DFT results

formula; space group; functional; ΔE_f [eV atom⁻¹]; measured
Cs2Mo2O7; P-1; DFT (r2SCAN); -2.24; Cs2Mo2O7 (alpha, monoclinic, P21/c): formation enthalpy -2302 kJ/mol (powder, 298.15 K, solution calorimetry)